First-principles data

According to r2SCAN+rVV10, VSe3 (P21/m) has a logarithmic derivative of the magnetic moment with respect to volume of 0.52 and an incompressibility K of 26.2 GPa. According to r2SCAN+SOC, ordered Rb1.5K0.5S (P-4m2, tetragonal) has a valence-band spin splitting of 0.00 meV and a spin splitting of the conduction band of 0.00 meV. At the DFT (r2SCAN) level, MnRh2Ir (I4/mmm) shows an atomic volume of 14 Å³/atom. At the DFT (r2SCAN) level, Pt6IrRh (P4/mmm, tetragonal) shows a mean interband ε″ (800–2500 nm) of 55. According to r2SCAN shifted to the HSE06 gap, Sc2YK3S6 (C2/m, monoclinic) has a static refractive index n(0) of 2.21, an optical permittivity ε_opt of 4.89, an index of refraction n for 589 nm light of 2.33, a Δn (long-wavelength limit) of 0.124, an optical anisotropy Δn (589 nm) of 0.164 and a reciprocal dispersive power of 13. According to DFT (r2SCAN), Ni6MgSb (Pmm2, orthorhombic) has a Ni 3d PDOS at E_F (states/eV/Ni atom) of 0.76, a Sb 5s PDOS at E_F (states/eV/Sb atom) of 0.040 and a Sb 5p PDOS at E_F (states/eV/Sb atom) of 0.21. According to DFT (r2SCAN), WTa (C2/m, monoclinic) has an ε″ (interband, 3 eV) of 18 and an ε″ (interband, 5 eV) of 17. According to r2SCAN shifted to the HSE06 gap, Ti2Zn2SrO7 (Imm2, orthorhombic) has a n_a(589 nm) of 2.15, an index of refraction along b at a wavelength of 589 nm of 2.06 and a refractive index n_c at 589 nm of 2.05. According to r2SCAN+rVV10, SnSCNF (Pnma, orthorhombic) has an electron DOS effective mass of 3.3 m_0, a N_C (300 K) of 1.5e+20 per cm³, a spacing of the two lowest CBs of 0.00 eV, an effective hole mass of 1.2 m_0, a hole DOS effective mass of 1.9 m_0 and an effective density of states in the valence band at 300 K of 6.4e+19 per cm³. At the DFT (r2SCAN) level, Zn4Sr (I4/mmm, tetragonal) shows an elastic stiffness C11 of 98.2 GPa, an elastic stiffness C12 of 18.1 GPa, an elastic stiffness C13 of 48.1 GPa, an elastic stiffness C33 of 74.9 GPa, an elastic stiffness C44 of 30.1 GPa and an elastic stiffness C66 of 17.3 GPa. At the r2SCAN+rVV10 level, In2Tl3NaCl6 (C2/m, monoclinic) shows a 6s orbital population per Tl atom (occupied states) of 1.9, a centre of gravity of the occupied Tl 6s states with respect to the top of the valence band of -4.26 eV, a 6p orbital population per Tl atom (occupied states) of 0.8, a 5s orbital population per In atom (occupied states) of 1.8, a centre of gravity of the occupied In 5s states with respect to the top of the valence band of -2.38 eV and a 5p orbital population per In atom (occupied states) of 0.9. At the DFT (r2SCAN) level, LaRhTe (P3m1) shows a La 5d PDOS at E_F (states/eV/La atom) of 0.41, a La 4f PDOS at E_F (states/eV/La atom) of 0.037, a Rh 4d PDOS at E_F (states/eV/Rh atom) of 0.093, a Te 5s PDOS at E_F (states/eV/Te atom) of 0.007 and a Te 5p PDOS at E_F (states/eV/Te atom) of 0.062. According to DFT (r2SCAN), TaRh2Pd (P4/mmm) has a mean interband ε″ (800–2500 nm) of 29. At the DFT (r2SCAN) level, K2BO2(OH) (Pnma) shows a 3p orbital population per K atom (occupied states) of 6.0, a centre of gravity of the occupied K 3p states with respect to the top of the valence band of -12.19 eV, a 1s orbital population per H atom (occupied states) of 0.4, a centre of gravity of the occupied H 1s states with respect to the top of the valence band of -6.89 eV, a 2p orbital population per B atom (occupied states) of 1.1 and a centre of gravity of the occupied B 2p states with respect to the top of the valence band of -3.87 eV. At the r2SCAN+rVV10 shifted to the HSE06 gap level, RbPbTmBr6 (P312) (remark: 4f levels left out) shows a direct-transition absorption onset at α = 1 × 10⁴ cm⁻¹ of 4.96 eV, a calculated E_onset − E_g of 0.05 eV, a direct-transition absorption onset at α = 10 × 10⁴ cm⁻¹ of 5.05 eV, an α at 589 nm (direct transitions only) of 0.00 per μm and a limiting efficiency of a 0.5-micrometre-thick solar cell based on the direct absorption spectrum of 0.0 %. At the r2SCAN+rVV10 level, SnLa4AsS2 (P2/m, monoclinic) shows a band center ε_5p − E_F of occupied Sn states of -1.20 eV, a 4s orbital population per As atom (occupied states) of 1.5, a band center ε_4s − E_F of occupied As states of -10.33 eV, a 4p orbital population per As atom (occupied states) of 3.8, a band center ε_4p − E_F of occupied As states of -2.37 eV and a 3p orbital population per S atom (occupied states) of 4.6. At the DFT (r2SCAN) level, Sn2Pd (I41/acd, tetragonal) shows a real part of the dielectric function at 633 nm of -2.9 and a dielectric loss factor ε″ at 633 nm wavelength of 31. According to DFT (r2SCAN), Ir3NiCo2 (Cmmm, orthorhombic) has a shortest Ni–Ir distance of 2.57 Å and a shortest Co–Ir distance of 2.58 Å. At the r2SCAN+rVV10 level, Ag2K2CsCl7 (I4/mmm, tetragonal) shows a ħω_p of 2.46 eV, an rms electron group velocity at E_F of 5.85 ×10⁵ m/s, a resistivity–mean free path product (ρλ) of 48.1 ×10⁻¹⁶ Ω m², a lowest plasma frequency ω_p of 0.26 eV, a largest intraband plasma frequency of 3.01 eV and a resistivity × MFP along the best axis of 32.2 ×10⁻¹⁶ Ω m². At the DFT (r2SCAN) level, BeZnSe2 (Cm, monoclinic) shows a first-order pressure coefficient of the electronic gap of 64.5 meV/GPa, a calculated slope of E_g versus the natural logarithm of volume of -4.59 eV, a calculated direct-gap volume deformation potential a_V of -4.59 eV and an incompressibility K of 71.2 GPa. At the r2SCAN+rVV10 level, UPm3K3S8 (R-3m, rhombohedral) shows an E_form of -2.1 eV atom⁻¹. At the r2SCAN+rVV10 level, ZnGa2Te4 (I-42m) shows a calculated direct-gap volume deformation potential a_V of -1.32 eV and an incompressibility K of 38.8 GPa. In experiments on ZnGa2Te4 (alloy, I-42m), the bulk modulus is 39.8 GPa (295 K, diamond-anvil X-ray diffraction to 12.1 GPa). At the DFT (r2SCAN) level, Ca7Sr2 (P-31m, trigonal) shows a shear elastic modulus of 7.9 GPa, an elastic modulus of 20.4 GPa, a Poisson's ratio of 0.29, a mass density of 1.83 g cm⁻³, an incompressibility K of 16.1 GPa and a Ranganathan–Ostoja-Starzewski anisotropy index of 3.1. According to hybrid DFT (HSE06), AgTl2LiSe2 (Ibam, orthorhombic) has a calculated minimum direct band gap of 1.45 eV, a calculated band gap including spin-orbit coupling of 1.10 eV and a calculated minimum direct band gap with spin-orbit coupling of 1.33 eV. At the DFT (r2SCAN) level, RhV2Ta (P42/mmc, tetragonal) shows a zz component of the Ta electric-field-gradient tensor in its principal axis system of 25.2 ×10²¹ V/m², an EFG asymmetry (Ta) of 0.00, an absolute value of the nuclear quadrupole coupling constant of tantalum of 1932 MHz, a maximum tantalum nuclear quadrupole resonance (NQR) frequency of 414 MHz, a zz component of the V electric-field-gradient tensor in its principal axis system of -2.05 ×10²¹ V/m² and an EFG asymmetry (V) of 0.38. At the DFT (r2SCAN) level, TaPtCuZn (F-43m) shows an E_form of -0.3 eV atom⁻¹. At the DFT (r2SCAN) level, Ir4Ta3Ti (P4/mmm, tetragonal) shows a shortest Ti–Ir distance of 2.65 Å and a shortest Ta–Ir distance of 2.79 Å. According to DFT (r2SCAN), Ga8In2Zn (P4/mmm, tetragonal) has a L* value of 94, an a* (CIELAB colour) of 1, a b* coordinate in CIELAB colour space of -1 and a colour coordinate C* (CIELAB) of 2. According to r2SCAN+U+rVV10, TiCaRbCl6 (C2/c, monoclinic) has an effective density of states in the valence band at 300 K of 4.7e+20 per cm³, a ΔE to next VB (same spin) of 0.00 eV and an energy spacing ΔE between the α- and β-spin valence-band tops of 1.87 eV. At the DFT (r2SCAN) level, Al7Ag2Ca2Sr (R-3m, rhombohedral) shows a real part of the dielectric function at 633 nm of -6.9 and a dielectric loss factor ε″ at 633 nm wavelength of 21. At the DFT (r2SCAN) level, In3Ca5 (P-62m, hexagonal) shows a hyperbolic spectral bandwidth Δ(ħω) of 0.00 eV and a mean interband ε″ (800–2500 nm) of 36. According to DFT (r2SCAN), CaCuSn2 (Cmcm) has a density of states at the Fermi level of 0.27 per eV per atom.